Simulation summary

In the lab, SnO (P4/nmm) shows an optical gap of 4.2 eV (nanostructure, 1 layer, electron energy-loss onset).
Q: What does PBE+D3(BJ) give for a 2D sheet of tin monoxide (SnO) (Pmn21, #31) (number of layers: 3)?
A: The theoretical band gap is 1.7 eV.

Task: estimate the PBEsol result for a (100)-oriented surface of AuIn4 (C2/m, #12) (12.3 Å slab).
Answer: theoretical band gap 0.0 eV

Q: What does PBE0@PBE give for hafnium tetrachloride (HfCl4) (P2/c, #13)?
A: The theoretical band gap is 6.2 eV.

Task: estimate the r²SCAN result for a (111)-oriented surface of γ′-TiCo3 (10.2 Å slab) (remark: doubtful).
Answer: theoretical band gap 0.0 eV

As measured, bulk ZnO (P63mc) has a band gap of 3.2 eV (300 K).
Q: What does HSE06@PBE give for a (10-10)-oriented surface of wurtzite zinc oxide (P63mc, #186) (11.2 Å slab)?
A: The theoretical band gap is 2.6 eV.

Q: What does PBE+D3(BJ) give for a sheet of NbW3S8 (Cm) (2 layers)?
A: The theoretical band gap is 0.0 eV.

Q: What does LDA give for Ni4Pt2GeSi5 (Pm, #6)?
A: The theoretical band gap is 0.0 eV.

In experiments on InP (P63mc), the band gap is 1.42 eV (nanostructure, 300 K, photoluminescence).
Q: What does HSE06@PBE give for wurtzite indium phosphide (P63mc, #186)?
A: The theoretical band gap is 1.3 eV.

Q: What does HSE06@PBE give for a 2D sheet of ZrPtS2Se2 (Pm, #6) (number of layers: 2)?
A: The theoretical band gap is 1.0 eV.

Task: estimate the HSE06 result for Au3Y3SeS5 (R3, #146).
Answer: theoretical band gap 0.8 eV

Task: estimate the PBE result for a (110)-oriented surface of ZrTaSi4 (F222, #22) (6.4 Å slab).
Answer: theoretical band gap 0.0 eV

Task: estimate the HSE06 result for a (010)-oriented surface of In2GaAl3P3As3 (Cm, #8) (18.2 Å slab).
Answer: theoretical band gap 1.8 eV

Q: What does PBEsol give for Ti2GeO6 (C2, #5) (remark: doubtful)?
A: The theoretical band gap is 3.8 eV.

When bulk GaP0.5As0.5 (alloy, F-43m) is measured, the band gap is 2.05 eV.
Q: What does revPBE give for a (11-20)-oriented surface of CuPt-ordered Ga2PAs (5.9 Å slab)?
A: The theoretical band gap is 0.5 eV.

Q: What does HSE06 give for a (11-20)-oriented surface of ZnHgSeTe (R3m, #160) (8.6 Å slab)?
A: The theoretical band gap is 1.8 eV.

As measured, bulk MgTa2O6 (P42/mnm) has a band gap of 4.28 eV (absorption edge in optical transmission).
Task: estimate the HSE06@PBE result for a (001)-oriented surface of magnesium tantalate (MgTa2O6) (P42/mnm, #136) (18.4 Å slab).
Answer: theoretical band gap 4.7 eV

In experiments on bulk ZnSe (F-43m), the band gap is 2.71 eV (direct).
Task: estimate the PBE result for a (110)-oriented surface of zinc-blende ZnSe (F-43m, #216) (5.9 Å slab).
Answer: theoretical band gap 1.9 eV

Q: What does PBEsol give for a (10-10)-oriented surface of Na2LiGa3S3Se3 (P31m, #157) (16.7 Å slab) (remark: doubtful: the cells may differ in a second way, such as a distortion that only some of them made, so their differences needn't come from the stated change)?
A: The theoretical band gap is 1.7 eV.

Q: What does PBE give for Sc3In2N5 (Immm, #71)?
A: The theoretical band gap is 1.1 eV.

Q: What does HSE06 give for YSc4Al2InN8 (Pm, #6)?
A: The theoretical band gap is 1.8 eV.

Q: What does PBE give for a (010)-oriented surface of W3Ag (Cmmm, #65) (8.8 Å slab)?
A: The theoretical band gap is 0.0 eV.

Q: What does LDA give for SbVSe4 (P2/m, #10)?
A: The theoretical band gap is 0.0 eV.

Q: What does r²SCAN give for a (010)-oriented surface of Pt3TeSSe4 (Cm, #8) (5.7 Å slab)?
A: The theoretical band gap is 0.0 eV.

Q: What does HSE06@PBE give for CaBiS2F (P4/nmm, #129) (remark: doubtful: the k-points may have missed a band edge, or a crossing of bands)?
A: The theoretical band gap is 1.2 eV.